Computed values

Within r2SCAN+D4, a (10-10)-oriented hexagonal cadmium sulfide surface (14.3 Å film) is found to have an ionization energy of 6.19 eV. Experiment gives CdS (P63mc) an ionisation energy of 7.21 eV.

A two-dimensional (2D) nanosheet of TaAsBr (R3m, No. 160) (2 layers) was studied in LDA (remark: doubtful), where its work function equals 3.91 eV.

Within r²SCAN, a neutral Li vacancy (site 1 of 2) in β-Li3PO4 (Pmn21) (32-atom cell) is found to have a net spin moment of the cell of 1 μB and a largest spin moment on one atom of 0.096 μB.

Within GGA-PBEsol, a (1 0 0)-oriented rutile tin dioxide surface (P4_2/mnm, No. 136) (7.2 Å film) is found to have a surface energy of 1.29 J/m2.

Within PBE+D3(BJ), a sheet of BiSbTe3 (P21/m) (1 layer) is found to have an ionization energy of 5.09 eV.

Within PBE+D3(BJ), the neutral Vac_O defect (next to 6 Mg) in Mg2ZnO3 (C2/m, No. 12) (under -1% of biaxial strain in the (11-20) plane ({110} on the underlying cubic axes), 24-atom cell, from the pure elements) (remark: doubtful: it includes the strain energy of another functional's geometry) is found to have a formation energy of 6.90 eV.

A sheet of Sn3S2 (P21/m) (1 layer) was studied in vdW-DF-cx, where its work function equals 4.46 eV.

Within HSE06, Ce substituting for La in hexagonal La2O3 (P-3m1) (1 in 12) is found to have a calculated gap between filled and empty levels of 2.769 eV, a net spin moment of the cell of 1 μB and a largest spin moment on one atom of 0.967 μB.

The neutral Vac_W defect in TaW2N3 (P-6m2, No. 187) (24-atom cell, from the pure elements) was studied in LDA (remark: doubtful: it includes the strain energy of another functional's geometry), where its formation energy equals -0.79 eV.

Within PBE+D3, a two-dimensional (2D) nanosheet of BiSbS3 is found to have an electron affinity of 5.06 eV.

InScZnO4 (R3m) was studied in GGA-PBEsol (remark: without LO-TO splitting), where its highest zone-center phonon frequency equals 634 cm-1.

Within r²SCAN, the (110) surface of LiPd2Cu (Fm-3m) (8.5 Å film) (remark: doubtful) is found to have a density of states within about 0.2 eV of the Fermi level of 0.461 states/eV per atom.

Within GGA-PBEsol, a (3 1 1)-oriented body-centered cubic vanadium surface (6.8 Å film) (remark: doubtful: it includes the strain energy of another functional's geometry) is found to have a surface energy of 2.91 J/m2. Measurements on V (bcc, Im-3m) find a mean surface energy of 2.5 J/m².

Within GGA-PBEsol, a (0 1 0)-oriented Ga3As2Sb surface (Imm2, No. 44) (18.5 Å film) is found to have an ionization energy of 4.59 eV.

Within PBE0, the neutral Sb_Ga defect in zinc-blende gallium antimonide (32-atom cell) (remark: doubtful) is found to have a net spin moment of the cell of 0.000 μB.

Zr5TiV2C4N4 (P2/m, No. 10) was studied in GGA-PBE, where its density of states within about 0.4 eV of the Fermi level equals 0.393 states/eV per atom and its energy of mixing from Ti3VC2N2 and Zr3VC2N2 in the R-3m structure equals 23.90 meV/atom.

a (1 0 1)-oriented Ta2Co surface (I4/mcm, No. 140) (3.9 Å film) was studied in GGA-PBE, where its work function equals 4.12 eV.

Within GGA-PBEsol, the Hg_In defect in zinc-blende indium bismuthide (1 in 16) (remark: doubtful) is found to have a substitution energy of 0.25 eV.

Within GGA-PBEsol, a (0 1 0)-oriented Al6As3SbP2 surface (Cm, No. 8) (18.1 Å film) is found to have a surface energy of 0.90 J/m2.

A two-dimensional (2D) nanosheet of HfPt3S3Te3Se2 was studied in GGA-PBEsol (remark: doubtful), where its work function equals 4.72 eV.

gamma-lithium iron(III) oxide was studied in GGA-PBE (remark: not the ground state), where its lattice constant a equals 4.041 Å, its lattice constant c equals 8.362 Å, its density equals 4.611 g/cm³, its mean distance to the nearest neighbour equals 2.005 Å and its shortest distance between two atoms equals 1.999 Å. Experimentally, it has a = 4.047, c = 8.746 Å (powder, 295 K, time-of-flight neutron diffraction). Experimentally, LiFeO2 (cubic, Fm-3m) has a density of 4.368 g/cm³ (single crystal).

Within PW91, the neutral Si_Ge defect (next to 6 Co and 3 Ti) in Ti3Co3Ge2Si (P3, No. 143) (27-atom cell) is found to have a density of states within about 0.4 eV of the Fermi level of 0.742 states/eV per atom.

ReSTe (I-4m2, No. 119) was studied in GGA-PBE, where its calculated gap between filled and empty levels equals 0.112 eV.

The (111) surface of Ag (Fm-3m) (9.4 Å film) was studied in EAM (force field), where its surface energy equals 0.62 J/m2. In experiments on Ag (Fm-3m), the mean surface energy is 1.14 J/m² (crystal-vapor).

Within PET-OMat-S+D3(BJ) (machine-learned potential), InScGa2Al2N6 (Cm, No. 8) is found to have a bulk modulus of 165 GPa.

A slab model of the (110) surface of CuInAl (about 9 Å thick, with Ga for the outermost In) was studied in LDA (remark: doubtful), where its density of states within about 0.2 eV of the Fermi level equals 0.495 states/eV per atom.

a (1 0 0)-oriented VOTe surface (Cmmm, No. 65) (6.4 Å film) was studied in GGA-PBE, where its net magnetic moment equals 0.33 μB/atom.

Within r2SCAN+rVV10, a two-dimensional (2D) nanosheet of ordered GaSe0.5S0.5 (C2/m, No. 12) (2 layers) is found to have an ionization energy of 5.89 eV.

a (11-20)-oriented PdNiAl3 surface (P3m1, No. 156) (4.1 Å film) was studied in GGA-PBE, where its density of states within about 0.2 eV of the Fermi level equals 0.550 states/eV per atom.

Within rigid-ion Morse (force field), ordered Si0.5Ge0.5O2 (P-42_1m, No. 113) is found to have a volume of 8.9 Å³/atom.

A (1 1 0) slab of metacinnabar (mercury sulfide) (10.4 Å film) was studied in PBEsol+D3(BJ), where its ionization energy equals 5.57 eV. When HgS (phase not stated) is measured, the ionisation energy is 5.9 eV (photoelectric threshold).

a (1 0 0)-oriented perovskite yttrium chromite surface (11.2 Å film) was studied in GGA-PBE (remark: not the ground state), where its electron affinity equals 3.49 eV.